Simulation summary

formula & symmetry & expt. & method & volume [Å³ per atom] \\
\hline
PtPdSi2 & Pmn21 & - & PBE & 15.2 \\
orthorhombic NbTa$_{2}$Si$_{6}$ & #21 & - & r2SCAN & 14.5 \\
tetragonal YSc$_{4}$N$_{5}$ & #139 & - & PBEsol & 11.9 \\
cubic Cr$_{6}$Cu$_{2}$CN & #225 & - & PBEsol & 10.6 \\
orthorhombic PtPdSi & #38 & - & r2SCAN & 14.4 \\
orthorhombic In$_{2}$GaAs$_{2}$Sb & #44 & - & PET-MAD-S 1.6 (machine-learned potential) & 28.5 \\
hexagonal HfB$_{2}$ & - & volume 9.90 Å³/atom (diffraction) & r2SCAN & 9.9 \\
monoclinic ordered Hf$_{0.5}$Ti$_{0.5}$O$_{2}$ & #12 & - & MACE-MPA-0 (machine-learned potential) & 13.0 \\
tetragonal Sr$_{2}$CdSi$_{2}$O$_{7}$ & #113 & - & r2SCAN & 14.9 \\
trigonal ordered LiFeSTe$_{0.25}$Se$_{0.75}$ & #156 & - & SevenNet-0 (machine-learned potential) & 20.5 \\
rhombohedral Na$_{2}$PNbS$_{6}$ & #146 & - & PBE & 26.0 \\
monoclinic ordered Hf$_{0.5}$Ti$_{0.5}$S$_{0.5}$Se$_{1.5}$ & #12 & - & r2SCAN+D3(BJ) & 22.9 \\